We ran DD-r2SCANH with spin-orbit coupling on RbNaGeF6 [F-43m] and found that its calculated band gap is 13.17 eV.

We ran GW (G0W0@r2SCAN) on monoclinic LuHfTaO6 [Pc, no. 7] (start: r²SCAN) and found that its calculated band gap is 6.04 eV.

When Ra2OSe [P4/nmm] is calculated with HSE06 hybrid DFT, the calculated band gap is 2.92 eV.

When L21 Co2TiGe is calculated with r2SCAN meta-GGA, the calculated band gap is 0.00 eV.

When KMg2AlSe4 [I-42m] is calculated with r2SCAN+rVV10, the calculated band gap is 2.63 eV.

When tetragonal TiIrCu [I4mm, no. 107] is calculated with DFT (PBE), the calculated band gap is 0.00 eV.

We ran r2SCANh on tetragonal BaAg2O2 [I41/amd, no. 141] and found that its calculated band gap is 2.92 eV.

When tetragonal LiYO2 [I41/amd] is calculated with r2SCAN meta-GGA, the calculated band gap is 4.99 eV.

When orthorhombic Y2Pd3Te3 [Imm2, no. 44] is calculated with r2SCAN+rVV10, the calculated band gap is 0.63 eV.

When rhombohedral CeYS2 [R-3m, no. 166] is calculated with DFT (PBE), the calculated band gap is 0.00 eV.

When cubic NaTl2AlF6 [Fm-3m, no. 225] is calculated with G0W0 with spin-orbit coupling, the calculated band gap is 7.24 eV.

When tetragonal K2NaMoF6 [I4/m, no. 87] is calculated with DFT (PBE), the calculated band gap is 2.15 eV.

We ran r2SCAN+rVV10 on hexagonal KCuSe [P-6m2, no. 187] and found that its calculated band gap is 0.54 eV.

We ran DFT (PBE) on cubic Tl3VSe4 [I-43m, no. 217] and found that its calculated band gap is 1.57 eV.

When tetragonal Cs2NaBiI6 [I4/m, no. 87] is calculated with HSE06 hybrid DFT, the calculated band gap is 3.21 eV.

In experiments on Al0.5In0.5P (alloy, F-43m), the smallest direct gap is 2.69 eV (film, 5 K). We ran HSEsol on tetragonal InAlP2 [I-42d, no. 122] and found that its calculated band gap is 2.23 eV.

We ran HSE06 hybrid DFT on rhombohedral AgCdF3 [R3c, no. 161] and found that its calculated band gap is 3.13 eV.

When monoclinic Na6Ru3O10 [C2, no. 5] is calculated with r2SCAN meta-GGA, the calculated band gap is 0.39 eV.

We ran HSE06 hybrid DFT on trigonal BaBe2P2 [P-3m1, no. 164] and found that its calculated band gap is 0.61 eV.

We ran DFT (PBE) on orthorhombic Li12Cu5Al3 [Pmm2, no. 25] (no spin) and found that its calculated band gap is 0.00 eV.

We ran DFT (PBE) on Ba2MnCl6 [Fm-3m] and found that its calculated band gap is 1.85 eV.

When TlMnTe2 [C2/m] is calculated with r2SCAN meta-GGA, the calculated band gap is 0.34 eV.

We ran r2SCAN meta-GGA on trigonal U3ZrP2N4 [P-3m1, no. 164] and found that its calculated band gap is 0.00 eV.

We ran r2SCAN meta-GGA on orthorhombic AlO(OH) [Pmn21, no. 31] and found that its calculated band gap is 6.87 eV.